First-principles data

Compound; Space group; Theory; Remark; Result; measured
triclinic Ta5Sn12Se22; P1; r2SCAN+rVV10; the magnetic order is undecided; "largest local moment 0.32 μ_B; net magnetization 0.00 T; absolute DOS spin polarization at EF 0.00 %; magnetic energy difference ΔE = E_other − EFM (lowest-energy other order) -19 meV per magnetic atom"; -
triclinic CrBi30GdSe40S8; P1; r2SCAN+rVV10; the magnetic order is undecided; "largest local moment 6.98 μ_B; net magnetization 0.05 T; magnetic energy difference ΔE = E_other − EFM (lowest-energy other order) 0.0 meV per magnetic atom"; -
triclinic Ir4CaSr5O18; P1; r²SCAN; -; "largest local moment 0.97 μ_B; net magnetization 0.00 T; magnetic energy difference ΔE = E_other − EFM (lowest-energy other order) -80 meV per magnetic atom"; -
orthorhombic Al3Pd17Fe10; Cmm2; r²SCAN; the magnetic order is undecided; "largest local moment 3.19 μ_B; net magnetization 0.00 T; absolute DOS spin polarization at EF 0.00 %; magnetic energy difference ΔE = E_other − EFM (lowest-energy other order) -3 meV per magnetic atom"; -
MoFeAs2; P21/m; r²SCAN; -; "largest local moment 2.66 μ_B; net magnetization 0.00 T; absolute DOS spin polarization at EF 0.00 %; magnetic energy difference ΔE = E_other − EFM (lowest-energy other order) -57 meV per magnetic atom"; -
GdBi7In8S24; Cm; r2SCAN+rVV10; the magnetic order is undecided; "largest local moment 6.96 μ_B; net magnetization 0.08 T; magnetic energy difference ΔE = E_other − EFM (lowest-energy other order) -2 meV per magnetic atom"; -
LTT NiLa2O4; -; r²SCAN; -; "largest local moment 1.52 μ_B; net magnetization 0.00 T; magnetic energy difference ΔE = E_other − EFM (lowest-energy other order) -185 meV per magnetic atom"; ordered moment 1.7 μB (for Ni, roughly)
rhombohedral Al2Zn12Ni15As2; R-3m; r²SCAN; the magnetic order is undecided; "largest local moment 0.23 μ_B; net magnetization 0.06 T; absolute DOS spin polarization at EF 20 %; magnetic energy difference ΔE = E_other − EFM (lowest-energy other order) 0.0 meV per magnetic atom"; -
K2Ba; P63/mmc; r2SCAN+rVV10; the magnetic order is undecided; "largest local moment 0.04 μ_B; net magnetization 0.01 T; absolute DOS spin polarization at EF 10 %"; -
orthorhombic Cr7Mg5O16; C2221; r2SCAN+U; the magnetic order is undecided; "largest local moment 2.44 μ_B; net magnetization 0.32 T; magnetic energy difference ΔE = E_other − EFM (lowest-energy other order) -9 meV per magnetic atom"; -
tetragonal Mn13Si3; P4mm; r²SCAN; the magnetic order is undecided; "largest local moment 3.63 μ_B; net magnetization 0.00 T; absolute DOS spin polarization at EF 0.00 %"; -
Li2Al2VO5; C2/m; r2SCAN+U; -; "largest local moment 2.11 μ_B; net magnetization 0.00 T; magnetic energy difference ΔE = E_other − EFM (lowest-energy other order) -402 meV per magnetic atom"; -
Pb26NiS27; R3m; r2SCANh; the magnetic order is undecided; "largest local moment 1.54 μ_B; net magnetization 0.02 T"; -
tetragonal Fe8LaCa3As8; P4/mmm; r²SCAN; -; "largest local moment 2.78 μ_B; net magnetization 0.00 T; absolute DOS spin polarization at EF 0.00 %; magnetic energy difference ΔE = E_other − EFM (lowest-energy other order) -111 meV per magnetic atom"; -
EuHg6P16Se; P1; r2SCAN+rVV10; the magnetic order is undecided; "largest local moment 6.81 μ_B; net magnetization 0.16 T; magnetic energy difference ΔE = E_other − EFM (lowest-energy other order) 0.0 meV per magnetic atom"; -
triclinic Co16MoO37Te7; P1; r2SCAN+U+rVV10; -; "largest local moment 2.63 μ_B; net magnetization 0.00 T; magnetic energy difference ΔE = E_other − EFM (lowest-energy other order) -11 meV per magnetic atom"; -
orthorhombic Cu4BiNa2O8; Ibam; r2SCANh; -; "largest local moment 0.42 μ_B; net magnetization 0.06 T"; -
monoclinic NiMg4Cu4O9; Cm; HSE; -; "largest local moment 1.67 μ_B; net magnetization 0.00 T"; -
rhombohedral FeBi2NaO6; R3; r2SCAN+U+rVV10; -; "largest local moment 3.96 μ_B; net magnetization 0.00 T; magnetic energy difference ΔE = E_other − EFM (lowest-energy other order) -3 meV per magnetic atom"; -
NaGdSi2N4; I-4; r²SCAN; the magnetic order is undecided; "largest local moment 6.90 μ_B; net magnetization 0.87 T; magnetic energy difference ΔE = E_other − EFM (lowest-energy other order) 0.0 meV per magnetic atom"; -
monoclinic WMnNdNaO6; Pc; HSE; 4f moments left out; "largest local moment 4.17 μ_B; net magnetization 0.00 T; magnetic energy difference ΔE = E_other − EFM (lowest-energy other order) -8 meV per magnetic atom"; -
hexagonal Ra3Cl; P6322; r²SCAN; -; "largest local moment 0.06 μ_B; net magnetization 0.05 T; absolute DOS spin polarization at EF 41 %"; -
monoclinic TaMnMg4N6; C2/m; r²SCAN; -; "largest local moment 2.66 μ_B; net magnetization 0.20 T; absolute DOS spin polarization at EF 66 %; magnetic energy difference ΔE = E_other − EFM (lowest-energy other order) 8 meV per magnetic atom"; -
Y3Ru2ZnN; Fd-3m; r²SCAN; -; "largest local moment 0.08 μ_B; net magnetization 0.00 T; absolute DOS spin polarization at EF 0.00 %; magnetic energy difference ΔE = E_other − EFM (lowest-energy other order) -11 meV per magnetic atom"; -
monoclinic FeSi5O12; P2; r2SCAN+U; the magnetic order is undecided; "largest local moment 3.31 μ_B; net magnetization 0.20 T; magnetic energy difference ΔE = E_other − EFM (lowest-energy other order) 0.0 meV per magnetic atom"; -
monoclinic VP2O7; P21/c; r2SCAN+U; the magnetic order is undecided; "largest local moment 0.80 μ_B; net magnetization 0.08 T; magnetic energy difference ΔE = E_other − EFM (lowest-energy other order) 0.0 meV per magnetic atom"; -
tetragonal TlNa14; P42/mnm; r²SCAN; the magnetic order is undecided; "largest local moment 0.07 μ_B; net magnetization 0.00 T; absolute DOS spin polarization at EF 2 %"; -
monoclinic CrAl2Se4; C2/m; r2SCAN+rVV10; -; "largest local moment 3.45 μ_B; net magnetization 0.00 T"; -
tetragonal Rh2Pd2CsO8; P42/m; r²SCAN; the magnetic order is undecided; "largest local moment 0.30 μ_B; net magnetization 0.07 T; absolute DOS spin polarization at EF 95 %; magnetic energy difference ΔE = E_other − EFM (lowest-energy other order) 3 meV per magnetic atom"; -
KBa3Sr2Mn6O18; P63/mcm; r²SCAN; -; "largest local moment 2.35 μ_B; net magnetization 0.00 T; absolute DOS spin polarization at EF 0.00 %; magnetic energy difference ΔE = E_other − EFM (lowest-energy other order) -63 meV per magnetic atom"; -
KGdZn6Ni12O32; Cm; r2SCAN+U; the magnetic order is undecided; "largest local moment 6.79 μ_B; net magnetization 0.15 T; magnetic energy difference ΔE = E_other − EFM (lowest-energy other order) 0.0 meV per magnetic atom"; -
hexagonal IrSrO3; P6322; r²SCAN; the magnetic order is undecided; "largest local moment 0.27 μ_B; net magnetization 0.00 T; absolute DOS spin polarization at EF 0.00 %; magnetic energy difference ΔE = E_other − EFM (lowest-energy other order) -2 meV per magnetic atom"; -